First-principles data

BSbSi2 (I-42d) was studied in r2SCAN, where its cell volume per atom equals 19 Å³/atom.
In2PBi (I-42d) was studied in r2SCAN, where its cell volume per atom equals 31 Å³/atom.
Within PET-OMat-S (machine-learned potential), CrFePt2 (I-4m2) is found to have a cell volume per atom of 13 Å³/atom.
TiPtGa (P63/mmc) was studied in optB86b-vdW, where its cell volume per atom equals 15 Å³/atom.
As measured, TeZn (P63mc) has a volume of 27.59 Å³/atom (diffraction). Within PET-OMat-S+D3(BJ) (machine-learned potential), hexagonal TeZn (P6_3mc) is found to have a cell volume per atom of 28 Å³/atom.
BaPt3Si2 (P6/mmm) was studied in r2SCAN, where its cell volume per atom equals 19 Å³/atom.
Cs2YbCl4 (I4/mmm) (at 3 GPa) was studied in N12, where its cell volume per atom equals 31 Å³/atom.
Within rVV10, SeSnTe (P-3m1) is found to have a cell volume per atom of 29 Å³/atom.
Within PET-MAD-S 1.6+D3(BJ) (machine-learned potential), InSe (C2/m) (-0.75% biaxial strain in the (100) plane) (remark: doubtful: it relaxed to a cell whose proportions differ from the given one's by over 8%) is found to have a cell volume per atom of 27 Å³/atom.
Within HISS, GeN2PTi4 (P-6m2) is found to have a cell volume per atom of 12 Å³/atom.
Experimentally, unstrained NiO (Fm-3m) has a volume of 9.12 Å³/atom (diffraction). NiO (R-3m) (-0.75% uniaxial strain along [11-20]) was studied in r2SCAN, where its cell volume per atom equals 9 Å³/atom.
CdIn2O6Si (R3) was studied in PBEsol, where its cell volume per atom equals 11 Å³/atom.